Within r2SCAN-L, Sc<sub>6</sub>AlSn in P4/mmm ([001]–[100] shear strain: +1.5%) is found to have a near-Fermi-level density of states (DOS, window half-width ≈ 0.2 eV) of 1.775 states/eV per atom, an E<sub>strain</sub> of 0.823 meV per atom and a shearing stress (τ) of 0.778 GPa.
In<sub>2</sub>PbCl<sub>2</sub>Br<sub>2</sub> in C2/m (under biaxial strain of +2.4% in the (001) plane, other dimensions fixed) was studied in rVV10, where its average electron effective mass equals 0.50 m_e.
Within DFT-LDA, ScWN3 in R3c (remark: doubtful) is found to have a hole eff. mass (directional harmonic avg.) of 1.361 m_e.
Within r2SCAN meta-GGA, Pd3Bi2Se2 in C2/m is found to have a lattice parameter a of 11.91 Å, a lattice parameter b of 8.529 Å, a c lattice constant of 8.485 Å, a crystallographic density D<sub>x</sub> of 9.501 g cm⁻³, an average nearest-neighbour interatomic distance of 2.573 Å and an angle between the a and c axes of the conventional cell of 133.4 deg. Measurements on Pd3Bi2Se2 (C2/m) find a = 11.748, b = 8.433, c = 8.422 Å (293 K, X-ray powder diffraction, on the paper's own axes).
Within rev-vdW-DF2, HfH<sub>2</sub>S<sub>2</sub> in C2/m is found to have a G<sub>Hill</sub> of 13.10 GPa, a VRH-averaged elastic modulus E of 31.84 GPa and a Voigt-Reuss-Hill Poisson ratio ν<sub>VRH</sub> of 0.215.
AlB<sub>4</sub>As<sub>5</sub> in Imm2 was studied in BEEF-vdW, where its theoretical band gap equals 0.69 eV.
Na2CuBi3ZrS8 in C2/m was studied in HSE06 hybrid DFT, where its theoretical minimum direct band gap equals 2.077 eV.
Within MACE-MPA-0 (machine-learned potential), LaAlSiO<sub>5</sub> in C2/c is found to have a mean atomic volume of 11.7 Å³ per atom.
CoPt<sub>3</sub>Ni<sub>4</sub> in Imm2 was studied in LDA (VWN), where its near-Fermi-level density of states (DOS, window half-width ≈ 0.2 eV) equals 1.418 states/eV per atom, its spin polarisation near the Fermi level equals -52.71 % and its largest single-site spin moment (m<sub>max</sub>) equals 1.826 μ_B.
Ti<sub>2</sub>TaC in P6<sub>3</sub>/mmc was studied in r2SCAN meta-GGA (remark: doubtful: the cell is unstable against strain in DFT), where its second-order elastic constant C<sub>11</sub> equals 118.5 GPa, its second-order elastic constant C<sub>12</sub> equals 353.3 GPa, its second-order elastic constant C<sub>13</sub> equals 82.51 GPa, its second-order elastic constant C<sub>33</sub> equals 313.7 GPa and its second-order elastic constant C<sub>44</sub> equals 18.76 GPa.
NpSb<sub>2</sub> in P4/nmm was studied in r2SCAN meta-GGA (remark: not the ground state), where its mean atomic volume equals 27.7 Å³ per atom.
SrHOI in C2/m was studied in SevenNet-l3i5 (machine-learned potential), where its mean atomic volume equals 24.7 Å³ per atom.